Calculated properties

Gd₂H₄Te (space group R-3m, no. 166) by r2SCAN → ΔHf -0.94 eV per atom
VOBr (space group R-3, no. 148) by PBE → largest atomic magnetic moment 1.48 Bohr magnetons, saturation magnetization 0.36 T, ferromagnetic stabilization energy relative to the lowest competing magnetic order 26 meV per magnetic atom
V₂BO₄ (space group Fd-3m, no. 227) by r2SCAN+U → ΔHf -2.42 eV per atom
Mn₂SbAs (space group P-3m1, no. 164) by r2SCAN → cell volume per atom 19.6 Å^3/atom
AgSbO3 (space group Fd-3m) by PBE → cell volume per atom 14.2 Å^3/atom [measured: volume = 13.44 Å³/atom (298 K, diffraction)]
K₂PtP₂ (space group Cmcm, no. 63) by HSE06 → calculated lowest direct bandgap 1.37 eV
Rb₂RhH₅ (space group Cmcm, no. 63) by HSE06 → calculated band gap 2.39 eV
Zr9Be8Si4Te3 (space group Cm) by r2SCAN → ΔHf -0.76 eV per atom
Na₃RhH₄ (space group Cmcm, no. 63) by r2SCAN → cell volume per atom 13.3 Å^3/atom
Na₂ZnH₄ (space group I-42d, no. 122) by PBE → cell volume per atom 14.6 Å^3/atom
Gd₂Ir₃Pt (space group R-3m, no. 166) by r2SCAN → magnetization M 2.37 μB per atom
LuYNi₂Sn (space group Pmmn, no. 59) by r2SCAN → ΔHf -0.58 eV per atom
TaCo2 (space group I4/mmm) by r2SCAN → largest atomic magnetic moment 1.61 Bohr magnetons, saturation magnetization 0.00 T, abs(P(EF)) 0.0 %, ferromagnetic stabilization energy relative to the lowest competing magnetic order -20 meV per magnetic atom
CoVAsO₆ (space group P4₂nm, no. 102) by PBE → largest atomic magnetic moment 0.68 Bohr magnetons, saturation magnetization 0.00 T, ferromagnetic stabilization energy relative to the lowest competing magnetic order -9 meV per magnetic atom
KLu₃O₅ (space group Pmn2₁, no. 31) by r2SCANh → calculated band gap 5.28 eV
LiGdSn (space group P-62m) by r2SCAN → magnetization M 0.00 μB per atom